Computed values

LDA run on TaRuCoMg [F-43m], on the lattice of TaRuCoZn finished: density of states N(E) averaged over approximately EF ± 0.2 eV = 0.183 states/eV per atom, mean magnitude of the group velocity on the Fermi surface = 4.065 10⁵ m/s, maximum local spin moment = 0.000 μ_B
GGA-PBEsol run on La-Y-Ag-Mg compound LaYAgMg [P4mm] finished: Debye temperature from elastic constants = 224.2 K
HSE run on Ag3VTe4 [P-43m] finished: theoretical minimum direct energy gap = 1.475 eV
HISS+SOC run on Ag1 Ba1 Ca1 Ir1 N1 [Imma], +1% biaxial strain in (001), no Poisson relaxation finished: theoretical band gap = 0.00 eV
GGA-PBEsol run on Ta-V-Co compound Ta2V3Co [R-3m] finished: density of states N(E) averaged over approximately EF ± 0.2 eV = 1.165 states/eV per atom, modulus of rigidity (Hill average) = 89.34 GPa, Hill Young's modulus EH = 236.8 GPa, elastic constant C11 = 333.3 GPa, elastic constant C12 = 157.8 GPa, elastic constant C13 = 170.0 GPa
PET-OMat-S (machine-learned potential) run on Al3B2As5 [Imm2] finished: lowest optical phonon frequency at Γ (imaginary shown as negative) = 69.55 cm-1, κl,avg (300 K) = 35.55 W/m·K, isotopically pure lattice thermal conductivity κ_pure at 300 K, averaged over x, y and z = 35.74 W/m·K
LDA run on Al8 As7 Sb1 [P-4m2] finished: theoretical minimum direct energy gap = 0.955 eV
GGA-PBEsol run on α-bismuth trioxide finished: total (electronic + ionic) dielectric constant = 34.2; vs expt.: static permittivity 18.2 (298 K, at 2 MHz)
GGA-PBEsol run on C1 Ge1 Si6 [P3m1] finished: density of states N(E) averaged over approximately EF ± 0.2 eV = 0.111 states/eV per atom
PET-OMat-S+D3(BJ) (machine-learned potential) run on rutile SnO2 [P42/mnm], +1.5% biaxial strain in the (100) plane finished: κl,avg (300 K) = 32.89 W/m·K, κph(300 K) perpendicular to the c axis = 28.36 W/m·K, lattice thermal conductivity κL along c at 300 K = 41.95 W/m·K, isotopically pure lattice thermal conductivity κ_pure at 300 K, averaged over x, y and z = 34.41 W/m·K; vs expt.: unstrained SnO2 (P42/mnm): thermal conductivity 30.4 W/(m K) (328 K), thermal conductivity 98 W/(m K) (along c, 300 K); unstrained SnO2 (rutile, P42/mnm): thermal conductivity 55 W/(m K) (in the basal plane)
r²SCAN run on V-Mo compound VMo [Cmmm] finished: ΔHf = -0.11 eV per atom
HISS run on Mg2La2Cu2Si3Ge [C2], on the lattice of Mg2La2Ag2Si3Ge finished: theoretical band gap = 0.00 eV
OFR2 run on Cu2Sb-type manganese aluminum germanide [P4/nmm], +2% (110) biaxial strain finished: net magnetic moment μ = 0.74 μ_B/atom; vs expt.: unstrained MnAlGe (Cu2Sb type, P4/nmm): saturation moment per atom 0.567 μB
HSE run on Cd1 Se2 Te2 Zn3 [P3m1] finished: theoretical minimum direct energy gap = 0.870 eV
SG4 run on Mg-La-Zn compound Mg2La3Zn [Cmmm] finished: ΔHf = -0.15 eV per atom
HSE run on Ca1 Cu2 Se4 Si1 [I-42m] finished: theoretical minimum direct energy gap = 2.453 eV
rVV10 run on In3GaTe2Se2 [R3m] finished: ΔHf = -0.36 eV per atom
LDA run on Ba3SrNb2O9 [P-3m1], +1.2% biaxial strain in the (0001) plane finished: theoretical band gap = 2.83 eV
GGA-PBEsol run on magnesium cadmium sulfide MgCd2S3 [P-3m1], +1.5% (0001) biaxial strain finished: volume = 19.3 Å³/atom
MN15-L run on Ac1 Na1 Se2 Sr2 Te2 [P2/m], +3% strain applied along the [010] axis finished: theoretical band gap = 1.45 eV
HSE run on GaAlBNAs2 [Cm] finished: density of states N(E) averaged over approximately EF ± 0.4 eV = 0.031 states/eV per atom
r2SCAN+D4 run on wurtzite CdSe [P63mc] finished: theoretical minimum direct energy gap = 1.109 eV; vs expt.: band gap 1.8 eV (295 K)
HSE run on H1 Na1 Se1 Zn1 [R-3m], -1.5% (11-20) biaxial strain finished: theoretical band gap = 3.30 eV
LDA run on ZnSe [Cmc21] finished: volume = 21.8 Å³/atom; vs expt.: ZnSe (F-43m): volume 22.76 Å³/atom (diffraction)
r²SCAN run on C1 Ge1 Si2 [P63mc], -0.75% (0001) biaxial strain finished: lattice parameter a = 3.433 angstrom, c-axis lattice parameter = 11.79 angstrom, mass per unit volume = 3.885 g cm⁻³, average nearest-neighbor distance ⟨dNN⟩ = 2.035 angstrom, min. Si–1NN distance = 1.915 angstrom, distance from silicon to the furthest atom in its first coordination sphere = 2.054 angstrom
WC run on A15 V3Au [Pm-3n] (remark: doubtful: it includes the strain energy of another functional's geometry) finished: ΔHf = -0.07 eV per atom
PBEsol+SOC run on Ir2RhCo2 [Cmcm] finished: density of states N(E) averaged over approximately EF ± 0.4 eV = 1.366 states/eV per atom, maximum local spin moment = 1.004 μ_B, highest atom-resolved orbital moment mL in absolute value = 0.066 μ_B
BEEF-vdW run on CsCaAs [P4/nmm] finished: volume = 38.7 Å³/atom
HSE run on potassium titanium oxide KTiO3 [C2/m], same cell size and shape as KHfO3 finished: theoretical minimum direct energy gap = 3.175 eV
GGA-PBEsol run on Al1 As1 B3 P3 [Amm2] finished: ΔHf = -0.09 eV per atom
BLYP run on Pb4 S1 Se2 Te1 [P4/mmm] finished: electron band mass = 0.16 m0
r²SCAN run on Zr-Hf-Al compound Zr6HfAl [P-6m2] finished: mass per unit volume = 7.015 g cm⁻³, average nearest-neighbor distance ⟨dNN⟩ = 3.099 angstrom, lattice parameter a = 6.361 angstrom, c-axis lattice parameter = 5.085 angstrom, average Zr-site bond length (12 nearest neighbors) = 3.163 angstrom